First-principles data

| Crystal | Space group | System | experiment | Method | Remark | Result |
|---|---|---|---|---|---|---|
| Ta3Ba2CsO10 | P4/mmm | - | - | r2SCAN meta-GGA | - | calculated density 7.38 g/cm3; E_compound − E_competing phases -4 meV/atom; crystal binding energy relative to isolated atoms 6.74 eV atom⁻¹ |
| ScO2 | C2/m | - | - | r2SCAN meta-GGA | - | hole polaron level above the VBM 1.65 eV; hole self-trapping energy 0.62 eV; depth of the small hole polaron state localised on oxygen 1.65 eV |
| NiTi7C16O48 | P-1 | - | - | r2SCAN meta-GGA | - | average volume per atom 11.5 A^3/atom |
| Hf4NbC5 | R-3m | neutral C vacancy | - | r2SCAN meta-GGA | - | change in total cell magnetization due to one vacancy 0.00 Bohr magnetons |
| W3Ru5B2 | P4/mbm | (100) surface | - | r2SCAN+rVV10 | - | surface energy γ 2.88 J/m2 |
| L12 AlNi3 (221) surface | - | - | - | r2SCAN meta-GGA | - | surface energy γ 2.38 J/m2 |
| GdNa3I2Br4 | C2 | - | - | r2SCAN meta-GGA | - | calculated density 3.84 g/cm3; E_compound − E_competing phases 6 meV/atom; crystal binding energy relative to isolated atoms 3.31 eV atom⁻¹ |
| Mo2GdCsO8 | Pccm | - | - | HSE06 hybrid DFT | - | calculated band gap Eg 5.07 eV |
| RuCaO3 (121) surface | Pnma | slab: large | - | r2SCAN meta-GGA | - | OH adsorption energy (r2SCAN) -1.15 eV; OOH adsorption energy (r2SCAN) 2.31 eV; r2SCAN adsorption energy difference (OH minus OOH) -3.465 eV |
| Ag2Pd3 | R-3m | - | - | r2SCAN meta-GGA | - | G 49 GPa; modulus of elasticity 131 GPa |
| monoclinic Gd2O3 | C2/m | - | shear modulus = 58 GPa (monoclinic, polycrystal, 293 K, zero porosity, read from graph), Young's modulus = 150.3 GPa (polycrystal, room-temperature moduli extrapolated linearly to zero porosity) | r2SCAN meta-GGA | - | G 62 GPa; modulus of elasticity 162 GPa |
| RhInSb | F-43m | (111) surface | - | r2SCAN meta-GGA | - | adsorption energy E_ads of O at the r2SCAN level 1.19 eV; adsorption energy E_ads of C at the r2SCAN level 3.62 eV; difference in adsorption energies (C minus O) at the r²SCAN level 2.429 eV |
| half-Heusler BeLiSb | - | - | - | the study of doping limits (r2SCAN, against HSE06's band edges) | - | E_CBM − E_pin for n-type doping 1.28 eV; p-type dopability limit above the valence band edge -0.90 eV |
| Pt5Au4 | I4/mmm | - | - | r2SCAN+rVV10 | - | calculated density 20.30 g/cm3; E_compound − E_competing phases 54 meV/atom; crystal binding energy relative to isolated atoms 4.98 eV atom⁻¹; electronic DOS g(EF) 0.62 per eV per atom |
| DyFeO3 | Pnma | - | formation enthalpy = -1379 kJ/mol (compiled experimental thermochemistry) | r2SCAN+U | - | E_form -2.90 eV atom⁻¹ |
| CuHfSi2 (102) surface | P4/nmm | - | - | r2SCAN+rVV10 | - | workfunction 4.56 eV |
| HoKTe4 | P4/nbm | - | - | r2SCAN+rVV10 | - | calculated density 5.96 g/cm3; E_compound − E_competing phases 6 meV/atom |
| HgCdTeSe | Cc | - | - | r2SCAN+rVV10 | - | average volume per atom 31.5 A^3/atom |
| MoCu2O4 (001) surface | Fddd | - | - | r2SCAN meta-GGA | - | E_vac − E_VBM 5.48 eV |
| Cd3HgTe4 (110) surface | I-42m | - | - | r2SCAN meta-GGA | - | surface energy γ 0.24 J/m2 |
| PaMg3N4 | P2/c | - | - | r2SCAN meta-GGA | - | average volume per atom 11.9 A^3/atom |
| La17YSc6O36 | P1 | (01-1) surface | - | r2SCAN meta-GGA | may be polar | surface energy γ 1.14 J/m2 |
| CuPdCa | Imma | - | - | r2SCAN+rVV10 | - | net magnetization 0.00 Bohr magnetons per atom |
| V3Ca2O8 (31-1) surface | C2/m | on: anion, u: V 3 | - | r2SCAN+U with 3 eV on V | - | E_ads(H) on an anion -1.10 eV |
| InPtSc | P-62m | - | - | r2SCAN+rVV10 | - | G 42 GPa; modulus of elasticity 114 GPa |
| GdK3I6 | P21/c | - | - | r2SCAN+rVV10 | the magnetic order is undecided | net magnetization 0.70 Bohr magnetons per atom |
| In2BaP2 (001) surface | P21/m | - | - | the study of adsorption in HSE06 (starting from r2SCAN+rVV10's structures) | - | HSE06 adsorption energy of CO -0.18 eV |
| L12 Ir3V | - | - | - | r2SCAN meta-GGA | - | calculated band gap Eg 0.00 eV |
| SnBeAg2S4 | I-4 | - | - | the study of doping limits (r2SCAN+rVV10, against HSE06's band edges) | - | p-type dopability limit above the valence band edge 0.21 eV; E_CBM − E_pin for n-type doping 0.439 eV |
| HfC2N4 | Pbcn | - | - | the study of doping limits (r2SCAN+rVV10, against HSE06's band edges) | - | E_CBM − E_pin for n-type doping 0.51 eV; p-type dopability limit above the valence band edge 1.18 eV; max(n-type doping limit below CBM, p-type doping limit above VBM) 1.18 eV |
| LaMgPdSi2 | P4/nmm | - | - | r2SCAN+rVV10 | - | G 55 GPa; modulus of elasticity 138 GPa |
| AlIn2P3 | Imm2 | against: InP | - | DD-RSH-CAM | - | bandgap calculated with the DD-RSH-CAM functional 2.22 eV |